Simulation summary

Calculations on Co4PtNi (space group P6/mmm) (at 9 GPa) with PBEsol yield a net magnetic moment μ of 1.31 μB/atom.

Calculations on HZO (HfZrO4) (space group P-4m2) (at 2.5 GPa) with r²SCAN (remark: without LO-TO splitting) yield a highest Γ-point phonon frequency of 675 cm^-1.

Calculations on V3Cu5 (space group Amm2) with r2SCAN+D3(BJ) (remark: doubtful) yield an electronic density of states near the Fermi level (within about 0.2 eV) of 0.589 states/eV per atom, a spin polarization P close to the Fermi level of 2.46 % and a maximum site-projected spin moment of 2.076 μ_B.

Calculations on YPdP (space group F-43m) with LDA yield an atomic volume of 19.2 Å^3/atom.

Calculations on cobalt(II) sulfide (CoS) (space group F-43m) with MACE-MPA-0 (machine-learned potential) yield a formation energy per atom of -0.39 eV per atom. In the lab, CoS (P63/mmc) shows a formation enthalpy of -80.8 kJ/mol, or -0.419 eV/atom (298 K).

With PBEsol, we obtain for Na3InI6 (space group R-3) an electron effective mass m* of 0.45 mₑ.

With HSE06, we obtain for Co2B (space group I4/mcm) an electronic density of states near the Fermi level (within about 0.4 eV) of 0.231 states/eV per atom, a spin polarization P close to the Fermi level of -27.10 %, a maximum zone-centre vibrational frequency of the computational cell of 684.5 cm^-1 and a maximum site-projected spin moment of 1.659 μ_B. In the lab, Co2B (I4/mcm) shows an ordered moment of 0.81 μB (single crystal, for Co, magnetometry).

Calculations on TiCoAl (space group I4mm) (-1% uniaxial strain along [001]) with HISS yield an atomic volume of 13.1 Å^3/atom.